Calculated properties

Formula & Space group & System & Theory & Remark & Result & experiment \\
\hline
(100) In₂Te₄Zn surface & I4̄ & - & band alignment in G0W0 (on r²SCAN's bands) & - & ionisation energy by G0W0 6.56 eV; electron affinity by G0W0 at the most stable face 4.63 eV & - \\
MgNiO₇P₂ & C2 & - & r²SCAN+U & - & shear modulus 68 GPa; Young's modulus 176 GPa & - \\
Al₈Nd₃O₄₈Sr₁₃Ta₈ & F4̄3m & neutral V_O defect & r²SCAN+U & 4f moments left out & change of the net moment by a vacancy 0.08 μB & - \\
Cs₄F₉NaO₃SnW & R3m & - & r²SCAN & - & magnetic moment 0.00 μB/atom & - \\
Ca₅Mg₄N₆ & C2/m & La_Ca defect & a hydrogen-like model (on r²SCAN's band mass) & a hydrogen-like estimate & La's donor level below the conduction-band bottom, by HSE06 0.01 eV; defect's deepest level by HSE06, from the nearer band edge 0.01 eV & - \\
GaGeMo & Pnma & - & r²SCAN & - & largest atomic moment 0.33 μB; magnetisation 0.12 T; size of the spin polarisation at Fermi level 18 %; lead of parallel spins over the best other order 4 meV per magnetic atom & - \\
KN₂O₂ScZr₂ & R3m & - & r²SCAN & - & volume 12.9 Å³/atom & - \\
zinc blende BePo & - & - & r²SCAN+rVV10 & - & bulk modulus 52 GPa & - \\
(102) O₃Zr₂ surface & P4₂/nmc & - & r²SCAN & - & surface energy 1.60 J/m2 & - \\
Ir4B3 & Immm & - & r²SCAN & - & formation energy 0.01 eV/atom & - \\
Mo₂O₂₆W₄Y₅ & P1̄ & - & r²SCAN+U & - & formation energy -2.75 eV/atom & - \\
Se₁₀W₃ & C2 & - & r²SCAN+rVV10 & - & density 6.88 g/cm³; energy above competing phases 32 meV/atom; cohesive energy 4.41 eV/atom & - \\
O₂₄PoW₇ & P1 & - & HSE & - & volume 13.6 Å³/atom & - \\
As₃Ge₂LiO₁₂ & R3̄c & - & r²SCAN+rVV10 & - & electrons' distance to the next band at their edge 1.75 eV; holes' least distance to the next band, among the states near their edge 0.11 eV; hole mass in the lightest direction 1.56 mₑ; hole mass in the heaviest direction 5.56 mₑ; distance from the holes' edge to the other spin's 0.00 eV; holes' distance to the next band at their edge 0.40 eV & - \\
Ni3In2Sb & P6/mmm & - & r²SCAN & - & volume 17.1 Å³/atom & - \\
PbBi3Ge5O14(AsO4) & P1 & - & r²SCANh & - & volume 15.2 Å³/atom & - \\
AlNTa₃ & Cmcm & - & r²SCAN & - & computed band gap 0.00 eV & - \\
AlBaO₆PrTi & P2₁/m & - & r²SCAN & - & volume 11.7 Å³/atom & - \\
Ca₂GeS₄Sr & P2₁/c & - & r²SCAN & - & static permittivity that screens a point charge 15.7 & - \\
BaNb₂O₃ & I4/mmm & - & r²SCAN & - & surface energy of the lowest termination of the easiest face 0.58 J/m²; work function of the lowest termination of the easiest face 1.07 eV & - \\
(101̄) CeO₈V₂Zn surface & C2/m & - & r²SCAN & - & ionization potential 7.89 eV & - \\
O₅PSb & C2/c & - & r²SCAN & - & density 4.43 g/cm³; energy above competing phases -104 meV/atom; cohesive energy 4.78 eV/atom & - \\
tetragonal LaO₄V & - & - & r²SCAN+U & - & density 4.62 g/cm³; energy above competing phases -170 meV/atom & - \\
(0001) Al₂Ge₂Sc surface & P3̄m1 & - & r²SCAN & - & work function 4.08 eV & - \\
SSeTa₈ & P2₁/m & - & r²SCAN & - & mean surface energy of the equilibrium shape 1.34 J/m²; share of the equilibrium shape on its main form of face 50 %; flatness of the equilibrium shape 2.03; elongation of the equilibrium shape 1.22; sphericity of the equilibrium shape 0.81; formation energy of a 5 nm particle -0.064 eV per atom & - \\
B₄N₄NiPd₃Sr₄ & Pccm & - & r²SCAN & - & formation energy -0.95 eV/atom & - \\
BNiV & Pnma & - & a learned potential, on a structure that the potential relaxed and DFT didn't & - & volume by a learned potential, on a structure that it relaxed and DFT didn't 9.49 Å³ per atom; formation energy by a learned potential, on a structure that it relaxed and DFT didn't -0.505 eV per atom; energy above rivals by a learned potential, on a structure that it relaxed and DFT didn't 65 meV per atom & - \\
Br₃RbSn & Pnma & - & HSE06+D3 & - & formation energy -1.30 eV/atom & - \\
nickeline (AsNi) & P6₃/mmc & - & GGA-PBEsol & - & shear modulus 53 GPa; Young's modulus 143 GPa & - \\
(001) Bi₂₄Pb₃S₄Se₁₂Te₁₂Th surface & Cm & - & r²SCAN & on the S side of (001), O next to Th, H to S & barrier to splitting gaseous H2O in r2SCAN 0.08 eV; barrier to splitting adsorbed H2O in r2SCAN 0.75 eV; transition-state energy for splitting H2O in r2SCAN 0.08 eV; energy of H2O's fragments side by side in r2SCAN -0.14 eV & - \\
(001) As₂NiTa surface & Pnma & sites: 1 & RPA, on RPBE's structures & - & adsorption energy of H in the RPA -0.15 eV & - \\
(011̄2) α-Fe₂O₃ surface & R3̄c & - & r²SCAN & - & ionization potential 5.74 eV & Fe2O3 (hematite (alpha, corundum type), R-3c): ionisation energy 6.6 eV (film, photoelectron spectroscopy) \\